Calculated properties

Q: What does PET-MAD-S 1.6+D3(BJ) (machine-learned potential) give for Cs$_{2}$TaSCl$_{5}$ (I4mm)?
A: The bulk elastic modulus is 15 GPa.

Q: What does DFT-PBEsol give for GdAgO (P4/nmm)?
A: The single-crystal elastic constant C13 is 46.28 GPa, the single-crystal elastic constant C33 is 107.2 GPa, the single-crystal elastic constant C44 is 16.17 GPa, the largest on-site spin moment is 6.742 Bohr magnetons, the Poisson's ratio (Hill) is 0.322 and the longitudinal wave velocity of the polycrystalline aggregate is 3.671 km/s.

Q: What does WC give for LiTl$_{2}$AlF$_{6}$ (Fm$\bar{3}$m) (remark: without LO-TO splitting)?
A: The maximum zone-center phonon frequency (no LO-TO splitting) is 533 cm-1.

Task: estimate the DFT-HSE06 result for BiAuF$_{6}$ (Fm$\bar{3}$m) (remark: doubtful: a missing or small moment may come from starting with too little spin, or none).
Answer: calculated VBM–CBM gap 0.0 eV

Q: What does BEEF-vdW give for K$_{3}$EuBi$_{2}$S$_{6}$ (C2/m)?
A: The average DOS within approximately ±0.4 eV of the Fermi level is 0.735 states/eV per atom, the spin polarisation near the Fermi level is 71.20 % and the largest on-site spin moment is 6.284 Bohr magnetons.

Task: estimate the TPSS result for ZrPtNiZn (I$\bar{4}$m2).
Answer: calculated VBM–CBM gap 0.0 eV

Q: What does SevenNet-l3i5 (machine-learned potential) give for AgCu$_{7}$ (P4/mmm)?
A: The bulk elastic modulus is 136 GPa.

Q: What does DFT-HSE06 give for MgAgAs-type ScAuSn ([001] axis strained uniaxially by -1%)?
A: The calculated VBM–CBM gap is 0.3 eV.

Task: estimate the DFT-r2SCAN result for Cs2PbCl2I2 (I4/mmm) (remark: doubtful: two programs disagree under PBEsol).
Answer: relative permittivity ε$_{r}$ (electronic contribution, averaged over directions) 3.390 and direction-averaged n(0) 1.841

Q: What does DFT-r2SCAN give for NaZn$_{2}$GaO$_{4}$ (I$\bar{4}$2m) (biaxially strained by +1% in the (110) plane)?
A: The lattice strain perpendicular to the (110) planes is -1.065 %.

Task: estimate the DFT-r2SCAN result for IrSb3 (Im-3) (-0.8% biaxial strain in the (111) plane).
Answer: lowest optical-branch frequency at the BZ center (negative for an imaginary mode) 85.32 cm-1, lattice thermal conductivity at 300 K, averaged over x, y and z 18.27 W/mK, in-plane (⊥ c) lattice thermal conductivity at 300 K 18.39 W/mK, lattice thermal conductivity in the c direction at 300 K 18.03 W/mK and mean phonon thermal conductivity κ$_{ph}$ at 300 K, excluding phonon-isotope scattering 18.46 W/mK
As measured, unstrained IrSb3 (skutterudite, Im-3) has a thermal conductivity of 9 W/(m K) (300 K), a thermal conductivity of 16 W/(m K) (298 K, lattice part) and a thermal conductivity of 16 W/(m K) (approximate value).

Q: What does HISS+SOC give for LaRu$_{2}$SiGeN (I4mm)?
A: The average DOS within approximately ±0.4 eV of the Fermi level is 0.196 states/eV per atom.

Q: What does DFT-r2SCAN give for antifluorite dimagnesium carbide (biaxially strained by +1.5% in the (001) plane)?
A: The calculated direct band gap is 1.711 eV.

Task: estimate the MACE-MPA-0 (machine-learned potential) result for Mg3InSc4Ni2 (Amm2) (remark: doubtful: the cell and its end members may not have kept one structure).
Answer: formation energy referenced to the I4/mmm phases of Mg$_{2}$Sc$_{2}$Ni and In$_{2}$Sc$_{2}$Ni -35.99 meV per atom

Q: What does DFT-PBEsol give for VP$_{2}$ (vanadium diphosphide) (C2/m) ([001] axis strained uniaxially by +0.8%)?
A: The lowest optical-branch frequency at the BZ center (negative for an imaginary mode) is 222.2 cm-1.

Task: estimate the DFT-PBEsol result for GaAl$_{2}$As$_{3}$ (Pmn2$_{1}$) (remark: doubtful).
Answer: electron band mass 0.32 m_e

Task: estimate the DFT (LDA) result for cubic Mn$_{2}$RuSn (F$\bar{4}$3m).
Answer: magnetic moment 1.7 Bohr magnetons per atom

Task: estimate the DFT-HSE06 result for SrPdSb (P$\bar{6}$m2) ([1$\bar{1}$00] axis strained uniaxially by +3%).
Answer: calculated VBM–CBM gap 0.0 eV

Task: estimate the DFT-r2SCAN result for MgGe2S2Se (Immm).
Answer: lowest optical-branch frequency at the BZ center (negative for an imaginary mode) -146.6 cm-1

Task: estimate the SOGGA result for CuAu-ordered CuInS2 (P-4m2) (remark: without LO-TO splitting).
Answer: maximum zone-center phonon frequency (no LO-TO splitting) 308 cm-1
In the lab, CuInS2 (I-42d) shows a highest zone-centre phonon of 328 cm⁻¹ (infrared spectroscopy).

Q: What does PET-OMAD-S (machine-learned potential) give for BaLaCu$_{2}$Ge$_{2}$ (P4mm) (remark: without LO-TO splitting)?
A: The maximum zone-center phonon frequency (no LO-TO splitting) is 198 cm-1.

Q: What does DFT-HSE06 give for Mo$_{2}$GaC (R$\bar{3}$m) (at the lattice parameters of Cr$_{2}$GaC)?
A: The average DOS within approximately ±0.2 eV of the Fermi level is 0.770 states/eV per atom and the ⟨v$_{F}$⟩ is 4.385 10⁵ m/s.

Task: estimate the DFT-HSE06 result for In$_{4}$GaPAs$_{4}$ (R3m) (biaxially strained by +3% in the (0001) plane).
Answer: calculated VBM–CBM gap 0.3 eV

Q: What does DFT-r2SCAN give for Cs$_{4}$TlBr$_{5}$ (I4) (biaxially strained by -0.5% in the (001) plane)?
A: The lowest optical-branch frequency at the BZ center (negative for an imaginary mode) is 26.43 cm-1, the relative permittivity ε$_{r}$ (electronic contribution, averaged over directions) is 2.729, the direction-averaged n(0) is 1.652 and the extraordinary minus ordinary refractive index is -0.008.

Task: estimate the HSE12s result for Ba$_{3}$Ca$_{2}$Bi$_{2}$O$_{2}$ (P$\bar{4}$m2) (at the lattice parameters of Sr$_{3}$Ca$_{2}$Bi$_{2}$O$_{2}$).
Answer: calculated direct band gap 0.755 eV

Q: What does MS1 give for MgCdSn$_{2}$SbAs$_{3}$ (Cm)?
A: The average DOS within approximately ±0.2 eV of the Fermi level is 0.053 states/eV per atom.

Task: estimate the DFT-r2SCAN result for BaSi$_{2}$ (barium disilicide) (P6$_{3}$/mmc) (at the lattice parameters of SrSi$_{2}$).
Answer: phonon resistivity ρ$_{ph}$ perpendicular to c at T = 300 K 23.03 micro-ohm cm, phonon-limited electrical resistivity ρ$_{c}$ at 300 K 33.71 micro-ohm cm, electron-phonon coupling parameter 0.371 and electron mean free path at 300 K 8.971 nm

Task: estimate the PET-OMAD-S+D3(BJ) (machine-learned potential) result for C3S2 (Cmce) (at 2 GPa) (remark: doubtful: it relaxed to a cell whose proportions differ from the given one's by over 8%).
Answer: mean atomic volume 16 Å³ per atom

Q: What does DFT-HSE06 give for LuPtGe3 (I4mm)?
A: The average DOS within approximately ±0.2 eV of the Fermi level is 0.239 states/eV per atom.

Task: estimate the HSE12+SOC result for ZnHgSn2O6 (R3) (on the lattice of ZnHgPb2O6).
Answer: calculated direct band gap 1.966 eV

Task: estimate the DFT-r2SCAN result for HfTi2Ag3 (P4/mmm).
Answer: density 9.408 g/cm³, ⟨d$_{NN}$⟩ 2.878 Å, unit cell dimension a 2.878 Å, c-axis lattice parameter 12.74 Å and average distance from the Ag site to its 14 nearest neighbors 3.085 Å

Task: estimate the PET-OMat-S+D3(BJ) (machine-learned potential) result for K$_{2}$SnH$_{6}$ (P$\bar{3}$m1).
Answer: bulk elastic modulus 20 GPa